Computed values

Crystal	Symmetry	Case	Functional	Remark	ΔHf [eV/atom]	measured
Ag2AlO4Sc	P2/m	SL with (m, n) = (1, 1)	PBEsol	-	-2.13	-
LaN4Rb2Re	I-4	-	LAK	doubtful: it includes the strain energy of another functional's geometry	-0.82	-
Cd2HgMgSe4	I-4	SL with (m, n) = (1, 1)	HSE06	-	-0.80	-
Al2CrMnV4	P-4m2	SL with (m, n) = (1, 1)	LDA	doubtful: it includes the strain energy of another functional's geometry	-0.17	-
L12 FePt3	Pm-3m	-	rVV10	not the ground state	-0.16	formation enthalpy -82.78 kJ/mol (high-temperature direct synthesis calorimetry)
AgCuSSeSr2Te4Y2	Cm	SL with (m, n) = (2, 2)	r2SCAN	-	-1.56	-
CoGe2NiZr2	P21/c	SL with (m, n) = (2, 2)	r²SCAN+rVV10	-	-0.77	-
Ag2SiSSe2	Cmc21	-	r2SCAN	-	-0.36	-
Nb6AlSb	F4132	2 + 2 superlattice	SevenNet-0 (machine-learned potential)	-	-0.23	-
NbS4W	P-6m2	-	rev-vdW-DF2	-	-1.08	-
Pb2S4SeSn4Te	Cm	SL with (m, n) = (1, 1)	PET-MAD-S 1.6 (machine-learned potential)	-	-0.47	-
AlPSbTl	Pmm2	-	r2SCAN	-	-0.08	-
Ir6MnMo	P-3m1	SL with (m, n) = (2, 2)	PET-OMat-S (machine-learned potential)	-	-0.26	-
RhW	Pmma	-	AM05	-	-0.18	-
RuSiTa	P-6m2	-	r2SCAN	-	-0.54	-
CsKAgF5	Pmmm	3 + 3 superlattice	r2SCAN	-	-2.15	-
SrCaIr2O6	C2/m	2 + 2 superlattice	LDA	doubtful: it includes the strain energy of another functional's geometry	-2.06	-
AsBaLi	Cmcm	-	PBEsol	-	-0.78	-
Ge3S2Se2Sn3Te2	Pmm2	SL with (m, n) = (1, 1)	PET-OMat-S (machine-learned potential)	-	-0.24	-
marcasite-type N2Ru	-	-	HSE06	-	0.35	-
BC2MoW	Imm2	SL with (m, n) = (1, 1)	optPBE-vdW	-	0.30	-
MnCoPt2	P4/mmm	-	PBEsol	not the ground state	-0.19	-
TiNiSi-type CoGeMn	-	-	LDA	doubtful: it includes the strain energy of another functional's geometry	-0.09	-
Ca4CdPt4Zn	Pmmn	SL with (m, n) = (2, 2)	r2SCAN	-	-0.92	-
Ca4Ge2LaLuN2	P4/mmm	SL with (m, n) = (1, 1)	SevenNet-0 (machine-learned potential)	-	-0.92	-
Fe2GePdPtSi	P4mm	SL with (m, n) = (1, 1)	PBEsol	-	-0.38	-
AuC4CuRb2	P4/mmm	SL with (m, n) = (1, 1)	PBEsol	-	0.31	-
cubic CaGeO3 perovskite	Pm-3m	-	AM05	doubtful: it includes the strain energy of another functional's geometry	-2.20	CaGeO3 (triclinic, P-1): formation enthalpy -1285.3 kJ/mol (298 K)
ordered AlSb0.5As0.5	Cmmm	SL with (m, n) = (1, 1)	r²SCAN+D4	-	-0.32	-
Fe2GeMn2Sc4Si3	Pm	SL with (m, n) = (2, 2)	r2SCAN	-	-0.63	-
SiZr2	I4/mcm	-	HSE06	-	-0.88	formation enthalpy -210 kJ/mol (298 K)
alpha-CTa2	-	-	HSE06	-	-0.79	formation enthalpy -200.4 kJ/mol (powder, 298 K, torsion-effusion CO equilibrium pressures at 1740-1900 K)